First-principles data

Formula	Symmetry	System	Functional	Average volume per atom [A^3/atom]	measured
copper(II) sulfide	P42/mmc, No. 131	-3% uniaxial strain along [110]	MACE-MPA-0 (machine-learned potential)	18	unstrained CuS (P63/mmc): volume 16.96 Å³/atom (295 K, diffraction)
TiSn2S3Se3	P3m1, No. 156	-0.8% biaxial strain in the (0001) plane	r2SCAN+D3(BJ)	23	-
Na6BiSbO8	P2, No. 3	-4.5% biaxial strain in the (100) plane	PBEsol	12	-
CaMg2As2	P-3m1	-	PBE	24	volume 23.26 Å³/atom (diffraction)
PbSbAsO6	P-31c, No. 163	+1.2% biaxial strain in the (0001) plane	PBEsol	14	-
In3NPAs	Imm2, No. 44	-	PET-MAD-S 1.6 (machine-learned potential)	23	-
Lu2Zn17	R-3m	+1.6% biaxial strain in the (0001) plane	PBEsol	15	unstrained Lu2Zn17 (R-3m): volume 15.85 Å³/atom (diffraction)
Be15Zr6Ni8	Fm-3m	-	PBE	12	-
Pb3ZrTi2O9	Pm	-	PBE	14	-
ordered Ge0.75Si1.25C	Pm, No. 6	-1.6% biaxial strain in the (100) plane	r²SCAN	13	-
ZrNi	P-6m2, No. 187	at 7.5 GPa	PBE	17	ZrNi (Cmcm) at ambient pressure: volume 16.65 Å³/atom (diffraction)
MoAl3	I4/mmm, No. 139	-	r²SCAN	15	MoAl3 (Cm): volume 15.11 Å³/atom (diffraction)